Simulation summary

compound, space group, system, method, remark, result, experiment
SnSe, -, "sheet, +3% biaxial strain in its plane", SevenNet-0 (machine-learned potential), -, lowest zone-centre optic mode frequency (negative when imaginary) 42.28 cm^-1, -
In2B2N3As, R3m, -, r2SCAN meta-GGA, -, mean atomic volume 12.9 A^3/atom, -
tetragonal Bi4Ge3O12 (BGO), I4/mmm, -, MACE-MPA-0+D3(BJ) (machine-learned potential), -, lowest zone-centre optic mode frequency (negative when imaginary) -106.2 cm^-1, -
lacunar spinel Nb4GaS8, -, 2 GPa, GGA-PBEsol, -, mean atomic volume 18.3 A^3/atom, "Nb4GaS8 (F-43m) at ambient pressure: volume 19.14 Å³/atom (293 K, diffraction)"
triclinic C14H14N4O6, P-1, "[100] axis strained by +3%, remaining dimensions unchanged", HISS, -, theoretical lowest direct bandgap 4.284 eV, -
cubic V4GaS8, -, biaxially strained by +1.5% in the (001) plane, PET-OMAD-S (machine-learned potential), -, total energy per atom referenced to zero strain 2.904 meV per atom; average of the two in-plane principal stresses (tension taken as positive) 1.897 GPa, -
rhombohedral CsAgF6, R-3, -, PET-MAD-S 1.6 (machine-learned potential), -, mean atomic volume 17.2 A^3/atom, -
cubic V2CrFe, Fm-3m, -, MACE-MPA-0 (machine-learned potential), -, shear modulus (VRH average) 100.6 GPa; E_Hill 264.6 GPa; elastic stiffness coefficient c11 392.1 GPa; elastic stiffness coefficient c12 162.2 GPa; elastic stiffness coefficient c44 91.97 GPa; νH 0.315, -
tetragonal In2GeS4, I-4m2, 2 GPa, r2SCAN meta-GGA, -, mean atomic volume 21.0 A^3/atom, -
trigonal BaRuPtO6, P-31c, -, TM, doubtful: it includes the strain energy of another functional's geometry, enthalpy of formation -1.29 eV per atom, -
monoclinic MgAgAlSe3, Cm, -, r2SCAN meta-GGA, -, bulk modulus B0 55 GPa, -
orthorhombic SnSi2O6, C222, 5 GPa, r2SCAN meta-GGA, -, theoretical Eg 4.07 eV, -